| compound | space group | case | theory | remark | volume [Å³/atom] | experiment |
|---|---|---|---|---|---|---|
| hexagonal NaNbS₂ | P6̄m2, #187 | (0001)-plane biaxial strain: -3% | PET-OMat-S (machine-learned potential) | - | 17.5 | unstrained NaNbS2 (P63/mmc): volume = 17.81 Å³/atom (diffraction) |
| Ga6P2AsSb3 | P3m1 | - | r2SCAN meta-GGA | - | 24.9 | - |
| trigonal Co₅Ge | P3̄m1, #164 | pressurized to 5 GPa | r2SCAN meta-GGA | - | 11.1 | - |
| cubic Ca₆SnSiNF | F4̄3m, #216 | - | DFT-LDA | - | 21.0 | - |
| CdHg7Te8 | C2/m | - | PET-MAD-S 1.6 (machine-learned potential) | - | 29.7 | - |
| orthorhombic RhNiPt₂Al₄ | Imm2, #44 | -1.6% strain applied along the [010] axis | MACE-MPA-0 (machine-learned potential) | doubtful: it relaxed to a cell whose proportions differ from the given one's by over 8% | 13.7 | - |
| monoclinic Ag₃HfF₇ | Cm, #8 | +1.2% strain applied along the [100] axis | r2SCAN meta-GGA | - | 14.3 | - |
| monoclinic ordered SnS₀.₅Se₀.₁₂₅Te₀.₃₇₅ | C2/m, #12 | +1% strain applied along the [001] axis | r2SCAN meta-GGA | - | 27.7 | - |
| tetragonal BaSrPt | P4/nmm, #129 | - | PET-MAD-S 1.6 (machine-learned potential) | - | 33.6 | - |
| Mo2SnGe | R3m | - | DFT (PBEsol) | - | 16.8 | - |
| triclinic CuAlS₂ | P1, #1 | - | DFT (PBEsol) | - | 18.1 | CuAlS2 (I-42d): volume = 18.38 Å³/atom (diffraction) |
| cubic Cs₂ThI₆ | Fm3̄m, #225 | - | r2SCAN meta-GGA | - | 50.1 | - |
| triclinic C₆Al₂Cl₁₀N₂S₄ | P1̄, #2 | pressurized to 4.5 GPa | rVV10 | - | 18.1 | C6Al2Cl10N2S4 (P-1) at ambient pressure: volume = 22.63 Å³/atom (293 K, diffraction) |
| AlTa2W5 | Pm | - | HSE03 | - | 16.2 | - |
| rhombohedral NaHgF₃ | R3c, #161 | - | BLYP+U | - | 16.2 | - |
| triclinic C₁₈H₁₀Cl₂O₂S₂ | P1̄, #2 | - | PET-OMAD-S+D3(BJ) (machine-learned potential) | - | 10.6 | volume = 11.20 Å³/atom (130 K, diffraction) |
| monoclinic C₇H₇NO₂S₄ | P2₁/c, #14 | - | r²SCAN+D4 | - | 12.0 | volume = 11.97 Å³/atom (100 K, diffraction) |
| tetragonal U₂Cu₄Sb₅ | I4/mmm, #139 | - | r2SCAN meta-GGA | - | 21.5 | - |
| orthorhombic ZrSc₂Pt₃Cd₃ | Amm2, #38 | - | HSE06 hybrid DFT | - | 19.3 | - |
| stannite-type Cu₂HgGeS₄ | - | (100)-plane biaxial strain: +1% | r²SCAN+D3(BJ)-ATM+SOC | - | 19.7 | unstrained Cu2HgGeS4 (I-42m): volume = 19.84 Å³/atom (diffraction) |
| FeIr6Cu | P4/mmm | -1.2% uniaxial strain along [110] | r2SCAN meta-GGA | - | 13.7 | - |
| tetragonal InTe | - | (100)-plane biaxial strain: -2.4% | HSE06 hybrid DFT | - | 32.1 | unstrained InTe (Fm-3m): volume = 29.22 Å³/atom (diffraction) |
| monoclinic SnZnO₂ | P2₁/m, #11 | pressurized to 10 GPa | r²SCAN+D3(BJ) | - | 13.0 | - |
| tetragonal ordered PbS₀.₂₅Te₀.₇₅ | P4/mmm, #123 | - | r2SCAN meta-GGA | - | 33.0 | - |